DFT results

crystal, space group, system, theory, remark, result, observed
Zn3SO2, Cmc21, -, DFT (PBE), -, calculated band gap 1.23 eV, -
TiNb3Ru6Al2, P-3m1, "(10-10) surface, 7.5 Å film", rev-vdW-DF2, -, calculated band gap 0.00 eV, -
Al₃GaSe₂S₂, -, two-dimensional crystal, HSE06@PBE, doubtful, electron affinity 3.51 eV, -
Hf₅CN₄, I4/m, -, MACE-MPA-0 (machine-learned potential), -, shear modulus (Hill average) 163.2 GPa; Young's modulus (Hill average) 412.8 GPa; elastic constant C11 523.6 GPa; elastic constant C12 175.1 GPa; elastic constant C13 167.7 GPa; elastic constant C33 564.9 GPa, -
ordered Al₀.₇₅In₀.₂₅Sb, P4̄3m, "neutral Al antisite on the Sb site, 32 atoms/cell", DFT (PBE), -, mean outward shift of the defect site's first shell of neighbours -0.124 Å; largest shift of a host atom 0.246 Å, -
ordered Sc₀.₅In₀.₅N, I4₁/amd, -, PET-OMAD-S (machine-learned potential), -, volume 11.9 Å³/atom, -
(001) rock-salt lead(II) selenide surface, Fm3̄m, thickness t = 12.4 Å, DFT-LDA, -, electron affinity 3.84 eV, PbSe (Fm-3m): electron affinity 4.2 eV
barium calcium tungstate, I4/m, "neutral vacant Ba site, 30 atoms/cell", HSE06 hybrid DFT, -, calculated widest gap near the Fermi level 3.279 eV; calculated gap between filled and empty levels 0.889 eV; net spin moment of the cell 2 μB; largest spin moment on one atom 0.527 μB, "undoped Ba2CaWO6 (I4/m): optical gap 3.6 eV (at room temperature, from the onset of optical absorption)"
Mg3Zn3S2Se3Te, Pm, -, LAK, doubtful: it includes the strain energy of another functional's geometry, formation energy -1.14 eV/atom, -
Mg2CdZn2O5, R3m, "neutral Cd-on-Zn antisite (site 1 of 2), 30-atom cell", HSE06@PBE, -, calculated widest gap near the Fermi level 2.273 eV; calculated gap between filled and empty levels 2.273 eV, -
ordered Mg₀.₅Zn₀.₅O, P3m1, -, DFT (PBEsol), -, lattice constant a 3.228 Å; lattice constant c 15.77 Å, -
(112̄0) 2H delafossite copper indium oxide surface, -, thickness t = 5.0 Å, r²SCAN+rVV10, -, surface energy 1.26 J/m2, -
ordered BiBr₀.₅I₂.₅, Cm, "neutral Bi interstitial, 24 atoms/cell", PBE+D3(BJ), -, largest shift of a host atom 1.931 Å, -
Pt3NiSi4, P21/m, -, r²SCAN+rVV10, doubtful: it includes the strain energy of another functional's geometry, formation energy -0.63 eV/atom, -
CuInTe2, I-42d, "(110) surface, 6.5 Å film", DFT (PBEsol), -, ionization energy 4.84 eV, -
(111) La₃Ga surface, Pm3̄m, thickness t = 8.6 Å, DFT (PBE), -, surface energy 0.73 J/m2, -
ordered Sn₀.₂₅Ge₀.₇₅O₂, C2/m, -, r2SCAN meta-GGA, -, hole mass (harmonic mean over directions) 1.351 m_e, -
Y2AlIn5, I4/mmm, -, r2SCAN meta-GGA, -, density of states within about 0.4 eV of the Fermi level 0.382 states/eV per atom; shear modulus (Hill average) 30.46 GPa; Young's modulus (Hill average) 78.47 GPa; energy of mixing from YAl3 and YIn3 in the Pm-3m structure 29.05 meV/atom; Poisson's ratio (Hill average) 0.288; longitudinal speed of sound in a polycrystal 3.874 km/s, -
TaMoSe₂Te₂, P6̄m2, -, DFT-LDA, doubtful, density of states within about 0.4 eV of the Fermi level 0.518 states/eV per atom, -
(110) bcc indium surface, -, thickness t = 16.2 Å, PBEsol+SOC, -, calculated band gap 0.00 eV, "bulk In (I4/mmm): band gap 0 eV (a metal, no gap)"
Zr₂Ni, I4/mcm, "neutral Zr antisite on the Ni site, Ni-rich environment, 24 atoms per supercell", r2SCAN meta-GGA, doubtful: it includes the strain energy of another functional's geometry, formation energy 3.44 eV, -
(101̄0) zinc(II) oxide surface, -, thickness t = 5.6 Å, DFT (PBEsol), -, ionization energy 5.88 eV, ionisation energy 7.82 eV ((10-10) face)
Si6CGe5, P3m1, "neutral Si vacancy (site 6 of 6), 36-atom cell, from the pure elements", DFT-LDA, doubtful: it includes the strain energy of another functional's geometry, formation energy 3.23 eV, -
(001) palladium surface, -, thickness t = 21.3 Å, DFT (PBEsol), -, surface energy 1.90 J/m2, "Pd (fcc, Fm-3m): mean surface energy 2.1 J/m²"